DFT results

W4Sc2Si3C3 (C2/m, monoclinic)
functional: DFT-r2SCAN
atomic volume: 13.3 Å³ per atom

CuSeO3 (cupric selenite) (Pbca, orthorhombic)
functional: r2SCAN+U
atomic volume: 12.9 Å³ per atom
observed: CuSeO3 (P-1): volume 13.20 Å³/atom (diffraction)

BeSiO3 (Aem2, orthorhombic)
functional: DFT-r2SCAN
atomic volume: 10.5 Å³ per atom

CuNi4Ti4ScGe5 (Imm2, orthorhombic)
functional: DFT-HSE06
atomic volume: 15.2 Å³ per atom